| crystal | symmetry | system | lab value | theory | remark | result |
|---|---|---|---|---|---|---|
| ordered Ge₀.₇₅Si₀.₂₅ | C2/m | (1 1 0) slab, slab thickness 3.8 Å, H-passivated | - | PBEsol | - | E_vac − E_VBM 5.45 eV |
| indium monotelluride (InTe) | P6₃/mmc | substitutional phosphorus impurity at the tellurium site (P(Te)), 1 out of 16 | - | HSEsol | doubtful | net magnetic moment of the simulation cell (spin only) 0.500 μ_B; maximum atom-resolved spin moment 0.114 μ_B |
| Zn₂AsBr | R3m | (112̄0) slab, 6.1 Å thick | - | r2SCAN+rVV10 | - | E_vac − E_VBM 5.66 eV |
| GaAlO3 | R-3 | (0001) surface, 8.8 Å film | - | PBEsol | - | EA 2.96 eV |
| tetragonal calcium titanate | I4/mcm | - | volume 11.76 Å³/atom (298 K, diffraction) | MACE-MPA-0 (machine-learned potential) | - | mean atomic volume 11.5 Å³ per atom |
| ordered In₀.₅Al₀.₅Sb | R3m | substitutional silicon impurity at the aluminum site (Si(Al)), dopant: Si, 14.3% | - | PBE | - | calculated energy gap between occupied and unoccupied states 0.000 eV |
| cesium tetrabromoaluminate (CsAlBr₄) | Pnma | - | - | HSE06 | - | calculated Eg (direct) 5.461 eV |
| CuAgAl₂Se₄ | I4̄ | neutral vacancy on the aluminum sublattice (V(Al)) (site 1 of 2), 32-atom supercell, referenced to the pure elements | - | MACE-MPA-0+D3(BJ) (machine-learned potential) | - | energy of formation 3.14 eV |